## lanthanum lutetium oxide (No. 11)
PBE0@PBE results
calculated energy gap: 6.7 eV
lab value: LaLuO3 (Pnma): optical gap = 5.6 eV (at an unstated temperature, on a single crystal)

## NiSbS4 (No. 10)
PBE results
remark: doubtful: it relaxed to a cell whose proportions differ from the given one's by over 8%
calculated energy gap: 0.0 eV

## ordered Hf0.5Ti0.5O2 (No. 115), in the unit cell of HfSnO4
GW (G0W0 from PBE) results
calculated energy gap: 3.6 eV
lab value: Hf0.5Ti0.5O2 (orthorhombic, Pbcn): optical gap = 3.42 eV (film, annealed, indirect allowed transition, XPS Hf:Ti 0.38:0.62, optical absorption)

## Ba2ZrPbO6 (No. 225), under biaxial strain of -1% in the (111) plane
HSE06@PBE results
calculated energy gap: 4.2 eV

## MnSnN2 (No. 156), under biaxial strain of +1.5% in the (0001) plane, other dimensions fixed
rev-vdW-DF2 results
calculated energy gap: 0.0 eV

## In5Sb4Bi (No. 44), under biaxial strain of +0.75% in the (001) plane
PBEsol results
calculated energy gap: 0.0 eV

## CaCdZnS3 (P3m1), +1% biaxial strain in the (0001) plane
r2SCAN results
calculated energy gap: 1.9 eV

## hexagonal lanthanum(III) oxide, under uniaxial strain of +2% in the [0001] direction
r²SCAN+D3(BJ) results
calculated energy gap: 4.3 eV
lab value: unstrained La2O3 (P-3m1): band gap = 6.0 eV (indirect, approximate)

## InGa3N3Sb (P3m1)
rev-vdW-DF2 results
calculated energy gap: 0.0 eV

## GaAl3O6 (R3)
PBE0@PBE results
calculated energy gap: 7.0 eV
lab value: GaAl3O6 (alloy, R-3c): band gap = 7.88 eV (film, XPS energy-loss onset)

## ordered Si0.5Ge0.5 (No. 156), under biaxial strain of +0.75% in the (0001) plane
GW (G0W0 from PBEsol) results
calculated energy gap: 0.8 eV
lab value: Si0.5Ge0.5 (alloy, amorphous): optical gap = 1.45 eV (film, hydrogenated a-Si,Ge:H, about 50 at.% Ge, glow discharge, Tauc plot)

## SbNbO4 (Pna21), +0.5% biaxial strain in the (001) plane
r2SCAN results
calculated energy gap: 3.0 eV
lab value: unstrained SbNbO4 (Pna21): band gap = 3.12 eV (powder)